DFT (PBE) gives V5Si2C (space group I4/mcm) a maximum site-projected spin moment of 0.000 Bohr magnetons.

DFT (r2SCAN) predicts that Cr4Ir2O9F2 (space group C2/m) has a maximum site-projected spin moment of 2.710 Bohr magnetons.

vdW-DF predicts that BiFe₂SbO₆ (space group Cm, #8) has a maximum site-projected spin moment of 3.981 Bohr magnetons.

PBE+U predicts that CoTaO₄ (space group I4₁md, #109) has a maximum site-projected spin moment of 3.060 Bohr magnetons.

AM05 predicts that Li₂IrO₃ (space group C2/m, #12) (uniaxial [001] strain of +3%) has a maximum site-projected spin moment of 0.344 Bohr magnetons. Experimentally, Li2IrO3 (Fddd) has an ordered moment of 0.47 μB (for Ir, for a moment that rotates on an ellipse, at 5.6 K, by neutron diffraction, on a powder).

rSCAN predicts that LaNdO3 (space group P3m1) has a maximum site-projected spin moment of 2.648 Bohr magnetons.

HSE06@PBE gives BaSrLaRuO₆ (space group R3, #146) (ε_biax = -1.5% in the (0001) plane) a maximum site-projected spin moment of 2.007 Bohr magnetons.

revTPSS gives VO₂ (space group Pmc2₁, #26) (ε_biax = +4.5% in the (001) plane) (remark: not the ground state) a maximum site-projected spin moment of 0.949 Bohr magnetons, a strain energy of 42.35 meV atom⁻¹ and an average in-plane stress (tensile positive) of 14.41 GPa.

DFT (r2SCAN) predicts that LiMn2O4 (space group Imma) has a maximum site-projected spin moment of 3.760 Bohr magnetons.

DFT (PBE) predicts that CaMnBi₂ (space group I-4m2, #119) (+4.5% axial strain along [100] at fixed cross-section) has a maximum site-projected spin moment of 4.041 Bohr magnetons. Experimentally, CaMnBi2 (P4/nmm) has an ordered moment of 3.73 μB (for Mn, at 10 K, by neutron diffraction, on a powder).

DFT (LDA) gives CeB₆ (space group Pm-3m, #221) (uniaxial [111] strain of +1%) a maximum site-projected spin moment of 0.585 Bohr magnetons. In experiments on unstrained CeB6 (CaB6 type, Pm-3m), the ordered moment is 0.7 μB (for Ce, 1.3 K).

optB88-vdW predicts that CrPS₄ (space group C2/m, #12) (ferromagnetic) has a maximum site-projected spin moment of 2.950 Bohr magnetons. Measurements on CrPS4 (C2/m) find an ordered moment of 2.8 μB (for Cr, give or take 0.1, at 3 K, by neutron diffraction, on a powder).

DFT (r2SCAN) predicts that H4CoO2Cl2 (space group Immm) has a maximum site-projected spin moment of 2.523 Bohr magnetons. When H4CoO2Cl2 (C2/m) is measured, the ordered moment is 3.3 μB (single crystal, for Co, neutron diffraction).

DFT (LDA) gives Li₂NaCrF₆ (space group Fm-3m, #225) a maximum site-projected spin moment of 2.342 Bohr magnetons.

DFT (PBEsol) predicts that Bi2FeAlO6 (space group R3) (+2.25% uniaxial strain along [0001], other dimensions held) (remark: not the ground state) has a maximum site-projected spin moment of 3.949 Bohr magnetons, a strain energy of 2.674 meV atom⁻¹ and a uniaxial stress (tension positive) of 3.650 GPa.

DFT (PBEsol) predicts that Mn3O4 (space group Fdd2) (-0.8% uniaxial strain along [001]) (remark: doubtful: differences from other cells or methods may come from unequal k-meshes, smearings or other settings) has a maximum site-projected spin moment of 3.550 Bohr magnetons. Experiment gives Mn3O4 (I41/amd) an ordered moment of 4.2 μB (give or take 0.1, for Mn²⁺ on the tetrahedral site, the largest, at 10 K, by neutron diffraction, on a powder of the natural mineral).